First-principles data

compound, symmetry, system, theory, calculated band gap [eV], expt.
Zr3Pd5, "P4/mmm, no. 123", +0.75% uniaxial strain along [110], r2SCAN-L, 0.0, -
Ti4CoCu8Al3, P4/mmm, +0.8% biaxial strain in the (001) plane, HSE06, 0.0, -
C12H16Cl2AuN4O2, "P-1, no. 2", at 8 GPa, r2SCAN+D4, 0.0, -
Ba3CaHf2O8, "P-3m1, no. 164", -, HSE06, 5.2, -
cubic ScPb2TaO6, -, at 12 GPa, MVS, 3.0, -
C6H18Cr2N12, "R-3, no. 148", -1.6% uniaxial strain along [1-100], HSE06, 4.7, -
C2As2F12N2Te4, "P21/c, no. 14", -, r2SCAN+rVV10, 1.8, -
Hg3GeO4, "P1, no. 1", "+1.5% biaxial strain in the (100) plane, other dimensions held", rev-vdW-DF2, 1.7, -
InGa2AlSb4, "Ama2, no. 40", -, r²SCAN, 0.3, -
NiAl, P213, -, LDA, 0.0, "NiAl (CsCl structure, Pm-3m): band gap 0 eV (metallic, no gap)"
ordered In0.8Ga0.2N, "I4/m, no. 87", -1.6% uniaxial strain along [100], HSE06, 1.3, "In0.8Ga0.2N (alloy, P63mc): band gap 0.98 eV (film, 10 K, photoluminescence)"
InAl5As5Sb, Cm, -, r2SCAN+D3(BJ), 1.4, -